Calculated properties

Q: What does r2SCAN meta-GGA give for the (145̄0) facet of Pt₄Tm₃ (R3̄)?
A: The ΔE_H* (r2SCAN) is -0.51 eV.

Task: estimate the r2SCAN meta-GGA result for Ni2CuSn (Fm-3m).
Answer: formation energy per atom -0.09 eV per atom

Q: What does r2SCAN meta-GGA give for SnCu₂CaSe₄ (I4̄)?
A: The formation energy per atom is -0.73 eV per atom.

Q: What does r2SCAN+rVV10 give for the (111) facet of Au₂BaSb₂ (P2₁/m)?
A: The electron work function is 3.90 eV.

Q: What does r2SCAN meta-GGA give for ordered CuGa₀.₅Al₀.₅S₂ (I4̄)?
A: The cell volume per atom is 18.4 Å3/atom.

Q: What does r2SCAN meta-GGA give for Sr3CuZn3 (C2/m)?
A: The cell volume per atom is 27.4 Å3/atom.

Q: What does r2SCAN+rVV10 give for the (310) facet of Sc₅Sb₄Se (I4/m)?
A: The electron work function is 3.96 eV.

Task: estimate the r2SCAN meta-GGA result for ordered Hf₀.₂₅Ti₀.₇₅C (Pm3̄m).
Answer: formation energy per atom -0.95 eV per atom

Q: What does r2SCAN meta-GGA give for L12 Ru₃Nb (Pm3̄m)?
A: The density ρ is 11.33 g/cm^3, the E_hull (compound itself excluded from the hull) is 46 meV per atom, the E_coh per atom is 6.48 eV per atom and the electronic DOS g(EF) is 1.03 per eV per atom.

Task: estimate the r2SCAN meta-GGA result for the (301) facet of SnPtO₄ (I4₁md) (remark: may be polar).
Answer: γ_surf 1.84 J/m^2

Q: What does HSE06 hybrid DFT give for Sr3In2UO9 (P21/c)?
A: The computed electronic band gap is 3.31 eV.

Task: estimate the r2SCAN meta-GGA result for ordered ZnSe₀.₇₅S₀.₂₅ (P4̄3m) (remark: no self-trapped carrier was found).
Answer: self-trapping energy EST of a hole 0.00 eV

Task: estimate the r2SCAN+rVV10 result for Ga₃YN₄ (Cm).
Answer: cell volume per atom 12.9 Å3/atom

Task: estimate the r2SCAN+rVV10 result for the (10-10) surface of Zr4O (R-3).
Answer: γ_surf 2.14 J/m^2

Q: What does r2SCAN meta-GGA give for Zn₃P₂S₈ (I4̄m2)?
A: The computed Eg^dir is 1.33 eV.
In the lab, Zn3P2S8 (P-4n2) shows a band gap of 3.12 eV (optical).

Task: estimate the r2SCAN meta-GGA result for the (010) facet of Mo₂GdCsO₈ (Pccm).
Answer: ionization energy 5.27 eV